DFT results

La$_{2}$RuSe (R$\bar{3}$m) by MACE-MPA-0 (machine-learned potential) → volume per atom 27.5 Å3/atom
aluminum orthoniobate (AlNbO$_{4}$) (P2$_{1}$/c) by SevenNet-0 (machine-learned potential) → volume per atom 10.7 Å3/atom
Ti$_{2}$PdNiZn$_{2}$In$_{2}$ (P$\bar{4}$m2) by MS-PBEl → volume per atom 15.8 Å3/atom
layered antiperovskite Li$_{7}$O$_{2}$Br$_{3}$ by PBEsol → volume per atom 13.6 Å3/atom; vs experiment: volume 14.66 Å³/atom (diffraction)
ordered MgS$_{0.8}$Se$_{0.2}$ (R3m) by HSE06 → volume per atom 23.4 Å3/atom
Cu$_{6}$SnWSeS$_{7}$ (R3m) by PBEsol → volume per atom 19.7 Å3/atom
ScAsSe$_{3}$ (P2$_{1}$/m) by PET-OMAD-S+D3(BJ) (machine-learned potential) → volume per atom 22.3 Å3/atom
Mg$_{2}$GeSiP$_{4}$ (I$\bar{4}$) by r2SCAN → volume per atom 21.4 Å3/atom
BaMgPF (P4/nmm) by rev-vdW-DF2 → volume per atom 22.6 Å3/atom
strontium metatantalate (SrTa$_{2}$O$_{6}$) (C2/m) by PBEsol → volume per atom 14.6 Å3/atom; vs experiment: SrTa2O6 (Pnma): volume 13.12 Å³/atom (diffraction)
ordered IrAl$_{0.5}$Ga$_{0.5}$ (Fm$\bar{3}$m) by r2SCAN → volume per atom 13.6 Å3/atom
Ti4TaV3Mn2 (Amm2), +2% uniaxial strain along [100] by r²SCAN+SOC → volume per atom 14.6 Å3/atom